Comparing methods with experiment: volume

In5Se5Br (Pmn21)
- calculated, r2SCAN+rVV10: 26.75 Å³/atom
- calculated, r²SCAN: 27.55 Å³/atom
- experiment: 26.48 Å³/atom (diffraction)

Cu2Mn3O8 (C2/m)
- calculated, HSE06: 10.04 Å³/atom
- calculated, r²SCAN: 10 Å³/atom
- calculated, r2SCAN+U: 10.08 Å³/atom
- calculated, PBE: 10.28 Å³/atom
- calculated, PBE+U: 10.58 Å³/atom
- experiment: 10.04 Å³/atom (diffraction)

NaCa2Al4(CO3)4(OH)8Cl (P4/nmm)
- calculated, r2SCAN+rVV10: 10.13 Å³/atom
- experiment: 10.29 Å³/atom (diffraction)

PtAs2 (Pa-3)
- calculated, PBE0: 17.81 Å³/atom
- calculated, PBE: 18.54 Å³/atom
- calculated, LDA: 17.5 Å³/atom
- calculated, r²SCAN: 18.08 Å³/atom
- calculated, PBEsol: 17.85 Å³/atom
- experiment: 17.70 Å³/atom (diffraction)
- experiment: 17.71 Å³/atom (diffraction)

C8H10Br2Cl4N6O2Pd (P-1)
- calculated, r2SCAN+rVV10: 13.15 Å³/atom
- experiment: 13.76 Å³/atom (295 K, diffraction)

Mg5Pt10Si16 (F-43m)
- calculated, r²SCAN: 16.16 Å³/atom
- experiment: 16.01 Å³/atom (diffraction)

NiH6C4O6 (P21/c)
- calculated, r2SCAN+rVV10: 8.5 Å³/atom
- calculated, r2SCAN+U+rVV10: 8.57 Å³/atom
- experiment: 9.56 Å³/atom (298 K, diffraction)

C18H14MnN8O4 (P-1)
- calculated, r2SCAN+rVV10: 11.48 Å³/atom
- experiment: 12.49 Å³/atom (298 K, diffraction)

Tm2Si2O7 (P-1)
- calculated, r²SCAN: 11.51 Å³/atom
- experiment: 11.70 Å³/atom (diffraction)

Tl5SbO5 (Cmc21)
- calculated, r²SCAN: 20.37 Å³/atom
- experiment: 19.52 Å³/atom (diffraction)

rhombohedral Bi
- calculated, PBE0: 36.24 Å³/atom
- calculated, LDA: 33.78 Å³/atom
- calculated, HSE06: 36.01 Å³/atom
- calculated, r²SCAN: 36.69 Å³/atom
- calculated, PBEsol: 34.42 Å³/atom
- experiment: 35.39 Å³/atom (diffraction)
- experiment: 35.38 Å³/atom (diffraction)
- experiment: 34.99 Å³/atom (4 K, diffraction)

C11H19NO4 (P1)
- calculated, r2SCAN+rVV10: 8.17 Å³/atom
- experiment: 9.08 Å³/atom (293 K, diffraction)

K2Zn4Mn2Si4O15 (Imm2)
- calculated, r2SCAN+U: 13.71 Å³/atom
- calculated, HSE06: 13.82 Å³/atom
- experiment: 13.65 Å³/atom (diffraction)

C10H4Cl4N2O2 (C2/c)
- calculated, r2SCAN+D3(BJ): 13.35 Å³/atom
- calculated, rVV10: 13.16 Å³/atom
- calculated, LDA: 12.03 Å³/atom
- calculated, r2SCAN+rVV10: 13.06 Å³/atom
- experiment: 13.57 Å³/atom (173 K, diffraction)

NdMg5Ni (Cmcm)
- calculated, PBEsol: 21.46 Å³/atom
- calculated, r²SCAN: 21.86 Å³/atom
- experiment: 22.02 Å³/atom (293 K, diffraction)

Nb5Ga3 (I4/mcm)
- calculated, MACE-MPA-0 (a learned potential that was trained on PBE), at its own relaxed structure and not DFT's: 16.97 Å³/atom
- calculated, PBEsol: 16.45 Å³/atom
- calculated, optB86b-vdW: 16.72 Å³/atom
- calculated, LDA: 16.08 Å³/atom
- calculated, HSE06: 16.71 Å³/atom
- experiment: 16.78 Å³/atom (diffraction)